ZnSnO2 (P4mm) / r2SCAN+rVV10 / calculated smallest direct gap: 1.996 eV
orthorhombic ZnGeN2, under biaxial strain of +1% in the (001) plane, other dimensions fixed / PBE0@PBE / calculated smallest direct gap: 3.502 eV [lab value: unstrained ZnGeN2 (Pna21): band gap = 3.2 eV (powder, diffuse reflectance at room temperature)]